DFT results

When tetragonal Tl2Te5 [No. 87] is calculated with MACE-MPA-0 (machine-learned potential), the V/N is 35.1 Å³ per atom.

When trigonal Ti2VCN2 [No. 164] is calculated with PBE (remark: doubtful), the V/N is 9.5 Å³ per atom.

When tetragonal Si3Ge [No. 115] is calculated with MACE-MPA-0 (machine-learned potential), the V/N is 21.1 Å³ per atom.

We ran SevenNet-0 (machine-learned potential) on orthorhombic CsK3P2O6F2 [No. 31] and found that its V/N is 18.7 Å³ per atom.

When Be2MgZn2O5 [Cm] is calculated with MACE-MPA-0+D3(BJ) (machine-learned potential), the V/N is 9.7 Å³ per atom.

We ran MACE-MPA-0 (machine-learned potential) on CaMg2WO6 [P21/c] and found that its V/N is 12.0 Å³ per atom.

When In3GaAs2Sb2 [P3m1] is calculated with PBE, the V/N is 31.4 Å³ per atom.

We ran PBEsol on γ-SnF2 [No. 92] and found that its V/N is 17.4 Å³ per atom. In the lab, SnF2 (P212121) shows a volume of 18.11 Å³/atom (diffraction).